Relaxed structures from a DFT study of Ge (Fd-3m) with Zn on 3.12% of the Ge sites (1.4×10²¹ cm⁻³); periodic array of neutral dopants, at the undoped r2SCAN lattice

They can include metastable forms, forms that only their symmetry keeps from distorting, and reference structures, such as a clean host or a free molecule. Many lattices were held, and may come from another functional.

A doped cell (Ge31Zn), relaxed in r2SCAN on the undoped crystal's lattice:
{"group": "I-43m", "cell": {"a": 11.353}, "sites": [["Ge", "6b", 0, 0, 0.5], ["Ge", "8c", 0.1227, 0.1227, 0.8773], ["Ge", "24g", 0.0018, 0.2496, 0.7504], ["Ge", "24g", 0.1244, 0.1244, 0.3738], ["Zn", "2a", 0, 0, 0]]}
